First-principles data

When a neutral O vacancy (site 3 of 3) in NaTaO3 in Cmcm (40-atom cell) is calculated with HSE06, the calculated occupied-unoccupied gap is 0.000 eV and the max. atomic spin moment m<sub>s</sub> is 0.194 μ_B.

When Ru substituting for Nb in AuNbS3 in P21/m (1 in 6) is calculated with HSE06+D3(BJ), the calculated occupied-unoccupied gap is 0.000 eV.

When an In-on-vanadium substitution in O<sub>5</sub>VY<sub>2</sub> in No. 15 (1/4 substitution) is calculated with GW (G0W0 from r2SCAN), the calculated occupied-unoccupied gap is 2.327 eV.

When a Ge-on-Ga substitution (next to 1 As and 3 Sb) in As<sub>3</sub>Ga<sub>2</sub>In<sub>5</sub>Sb<sub>4</sub> in No. 8 (1/6 substitution) is calculated with HSE06, the calculated occupied-unoccupied gap is 0.000 eV.

When a neutral Zn vacancy (site 6 of 7) in Zn7S5SeTe in R3m (42-atom cell) is calculated with HSE06, the calculated occupied-unoccupied gap is 0.000 eV.

When Pb substituting for Tl in Pd2TlSe3 in P-3m1 (1 in 6) is calculated with r²SCAN, the calculated occupied-unoccupied gap is 0.000 eV.

We ran r²SCAN on a Be-on-Si substitution in B20 CoSi (Be doping level: 25%) and found that its calculated occupied-unoccupied gap is 0.000 eV.

We ran vdW-DF3-opt1 on rhombohedral BaBiO<sub>3</sub> and found that its calculated occupied-unoccupied gap is 0.189 eV.

We ran PBEsol on a Ga-on-Sn substitution in PtS<sub>2</sub>Se<sub>2</sub>Sn in No. 5 (Ga doping level: 12.5%) and found that its calculated occupied-unoccupied gap is 0.000 eV.

When a neutral Pb vacancy (site 2 of 4) in Pb7SnSe8 in P-1 (32-atom cell) is calculated with PBEsol, the calculated occupied-unoccupied gap is 0.000 eV.

When AuPSr in No. 194 is calculated with r²SCAN, the calculated occupied-unoccupied gap is 0.000 eV.

We ran rVV10 on a neutral Se-on-Te antisite (site 1 of 4) in Mo2VSe2Te4 in P3m1 (36-atom cell) (remark: doubtful: the moment doesn't fit the electron count, so bands are partly filled on this k-mesh) and found that its calculated occupied-unoccupied gap is 0.000 eV.

We ran WC on As substituting for Si in ZrSiS in P4/nmm (1 in 8) and found that its calculated occupied-unoccupied gap is 0.000 eV.

When a Pb-on-In substitution (next to 3 As and 1 P) in As<sub>5</sub>Ga<sub>2</sub>In<sub>4</sub>P in No. 5 (1/12 substitution) is calculated with r²SCAN, the calculated occupied-unoccupied gap is 0.000 eV.

When P substituting for As in CuCo2As2O8 in P-1 (1 in 8) is calculated with HSEsol, the calculated occupied-unoccupied gap is 2.622 eV, the total magnetic moment per cell is 28 μ_B and the max. atomic spin moment m<sub>s</sub> is 2.670 μ_B.

We ran PBEsol on a Cs-on-Rb substitution in cubic I<sub>6</sub>PdRb<sub>2</sub> (1/8 substitution) and found that its calculated occupied-unoccupied gap is 0.000 eV.

When the neutral O vacancy (4-fold site) in Al<sub>2</sub>BiFeO<sub>6</sub> in No. 146 (cell size N<sub>atoms</sub> = 40) is calculated with DD-RSH-CAM (remark: not the ground state), the calculated occupied-unoccupied gap is 1.963 eV, the total magnetic moment per cell is 18 μ_B and the max. atomic spin moment m<sub>s</sub> is 4.382 μ_B.

When Hg<sub>4</sub>S<sub>2</sub>SeTe in No. 121 is calculated with HSE03, the calculated occupied-unoccupied gap is 0.000 eV.

When a Se-on-Br substitution in BrCl<sub>2</sub>Rb in No. 194 (1/8 substitution) is calculated with DD-RSH-CAM, the calculated occupied-unoccupied gap is 4.012 eV, the total magnetic moment per cell is 1 μ_B and the max. atomic spin moment m<sub>s</sub> is 0.572 μ_B.

We ran DD-r2SCANH on the neutral S vacancy in Ga<sub>2</sub>SSe<sub>2</sub> in No. 8 (cell size N<sub>atoms</sub> = 30) and found that its calculated occupied-unoccupied gap is 0.821 eV.

We ran HSE06 on the neutral Ga vacancy (site 1 of 7) in As<sub>4</sub>BGa<sub>7</sub>Sb<sub>4</sub> in No. 1 (cell size N<sub>atoms</sub> = 32) and found that its calculated occupied-unoccupied gap is 0.000 eV.

We ran HSE12s on CuSO4 in Pnma (remark: not the ground state) and found that its calculated occupied-unoccupied gap is 5.149 eV and its max. atomic spin moment m<sub>s</sub> is 0.867 μ_B. As measured, it has an ordered moment of 1 μB (powder, for Cu, neutron diffraction).

When a Pt-on-Ga substitution in beta-GaSe in No. 194 (1/16 substitution) is calculated with rVV10 (remark: doubtful: the moment doesn't fit the electron count, so bands are partly filled on this k-mesh), the calculated occupied-unoccupied gap is 0.000 eV.

We ran HSE06 on In3GaAs3Sb in Pmm2 and found that its calculated occupied-unoccupied gap is 0.176 eV.